Calculated properties

Calculations on CsKCa2Bi2 in P4mm with PBEsol yield an elastic stiffness constant C44 of 4.59 GPa, a Poisson's ratio (Hill) of 0.299, a polycrystalline longitudinal elastic wave velocity vl of 2.516 km s⁻¹, a transverse elastic wave velocity in the polycrystal of 1.347 km s⁻¹ and a Debye temperature from elastic wave velocities of 129.0 K.
With optPBE-vdW, we obtain for neutral antisite Mn on the Cu sublattice (MnCu) in GaCu₂Mn in P4/mmm, No. 123 (32-atom supercell, referenced to the pure elements) (remark: doubtful: it includes the strain energy of another functional's geometry) a ΔEf of 0.41 eV.
Calculations on a Sb substitutional on Ge (SbGe) in GeSi₇ in R3̄m, No. 166 (+0.8% (0001) biaxial strain ({111} of the parent cubic lattice), 1 out of 4 replaced) with revTPSS (remark: doubtful: it includes the strain energy of another functional's geometry) yield a substitutional energy of 0.16 eV.
Calculations on the (11-20) surface of Zr2Mo2C3 in R3m (7.9 Å film) with HSE06 yield an electron work function of 3.32 eV.
Calculations on Al₃Cu₃SiSe₈ in P4̄, No. 81 with PBEsol yield an average electron effective mass of 0.16 m_0.
Calculations on the (110) surface plane of AgSbTe₂ in Fd3̄m, No. 227 (6.0 Å thick layer) with r2SCAN yield an electron affinity χ of 3.87 eV.
Calculations on a neutral O interstitial in LaFe4Al8 in I4/mmm (26-atom cell) with r2SCAN yield a D(E) averaged from about 0.4 eV below to about 0.4 eV above EF of 0.459 states/eV per atom, a spin polarization near the Fermi level of -37.20 %, a total magnetization of the cell of 15.15 μB and a maximum site-projected spin moment of 2.336 μB.
Calculations on the (11-20) surface of Sc4C2F in R-3m (6.6 Å film) with HISS yield a D(E) averaged from about 0.2 eV below to about 0.2 eV above EF of 0.408 states/eV per atom.
With HSE06+D3(BJ), we obtain for a 2D sheet of PtTaS₂Se₂ in Cm, No. 8 (1-layer) (remark: doubtful: it includes the strain energy of another functional's geometry) an enthalpy of formation of -0.52 eV/atom.
In the lab, Fe3Ga (Fm-3m) shows an ordered moment of 2.5 μB (for Fe). Calculations on D03 Fe3Ga in Fm-3m with v2-sregTM yield a maximum site-projected spin moment of 2.330 μB.
Calculations on the (110) surface plane of SnTi₂Ca₂O₈ in C2/m, No. 12 (15.8 Å thick layer) with HSE06 yield an electron affinity χ of 2.52 eV.
With HSE06, we obtain for the (100) surface plane of Au₂SrSiSe₄ in I222, No. 23 (9.8 Å thick layer) a calculated direct band gap of 2.581 eV.